Simulation summary

1. WVSi4 in Cmmm: PET-OMAD-S (machine-learned potential) VRH shear modulus G 151.9 GPa, Young's modulus (Voigt–Reuss–Hill average) 362.2 GPa
2. PbSe in Fm-3m, in the PbS lattice: RPBE VRH shear modulus G 31.17 GPa, Young's modulus (Voigt–Reuss–Hill average) 80.57 GPa, elastic stiffness coefficient c11 161.3 GPa, elastic stiffness coefficient c12 16.33 GPa, elastic stiffness coefficient c44 16.27 GPa, polycrystalline Poisson's ratio ν (Hill average) 0.292 [experiment: unstrained PbSe (Fm-3m): Young's modulus = 64.8 GPa, C11 = 123.7 GPa (300 K), C12 = 19.3 GPa (300 K), Poisson's ratio = 0.291 (isotropic average of measured elastic constants); unstrained PbSe (clausthalite, Fm-3m): shear modulus = 25.9 GPa; unstrained PbSe (rock salt, Fm-3m): C44 = 15.9 GPa (298 K)]
3. Ni: SevenNet-l3i5 (machine-learned potential) VRH shear modulus G 85.90 GPa, Young's modulus (Voigt–Reuss–Hill average) 227.6 GPa, elastic stiffness coefficient c11 282.9 GPa, elastic stiffness coefficient c12 183.3 GPa, elastic stiffness coefficient c44 123.8 GPa [experiment: shear modulus = 77 GPa (annealed), Young's modulus = 207 GPa, C11 = 250.8 GPa (fcc, single crystal, 300 K, adiabatic), C12 = 147.3 GPa (cubic, single crystal, 298 K), C44 = 125 GPa (fcc)]
4. 2H-SiC in P63mc: PET-OMat-S (machine-learned potential) VRH shear modulus G 187.2 GPa, Young's modulus (Voigt–Reuss–Hill average) 432.6 GPa, elastic stiffness coefficient c11 489.9 GPa, elastic stiffness coefficient c12 101.3 GPa, elastic stiffness coefficient c13 39.83 GPa, elastic stiffness coefficient c33 541.1 GPa [experiment: SiC (phase not stated): Young's modulus = 450 GPa (ceramic, 298 K); SiC (α, P63mc): shear modulus = 177 GPa (ceramic, sintered)]
5. RbKPtI6 in F-43m: MACE-MPA-0 (machine-learned potential) VRH shear modulus G 4.37 GPa, Young's modulus (Voigt–Reuss–Hill average) 11.34 GPa, elastic stiffness coefficient c11 14.03 GPa, elastic stiffness coefficient c12 7.02 GPa, elastic stiffness coefficient c44 5.06 GPa, polycrystalline Poisson's ratio ν (Hill average) 0.298
6. HfNbO4 in C2/m: SevenNet-0+D3(BJ) (machine-learned potential) VRH shear modulus G 39.94 GPa, Young's modulus (Voigt–Reuss–Hill average) 111.3 GPa, polycrystalline Poisson's ratio ν (Hill average) 0.394, longitudinal acoustic velocity (polycrystalline average) 5.875 km/s, polycrystalline transverse sound velocity 2.459 km/s, θ_D^el 343.1 K
7. SnSi2 in P-3m1: GFN1-xTB (tight binding) VRH shear modulus G 28.76 GPa, Young's modulus (Voigt–Reuss–Hill average) 75.51 GPa, elastic stiffness coefficient c11 105.5 GPa, elastic stiffness coefficient c12 44.56 GPa, elastic stiffness coefficient c13 43.29 GPa, elastic stiffness coefficient c33 133.9 GPa
8. Ga5AlP3As3 in Pmm2: PET-OMat-S (machine-learned potential) VRH shear modulus G 43.41 GPa, Young's modulus (Voigt–Reuss–Hill average) 107.5 GPa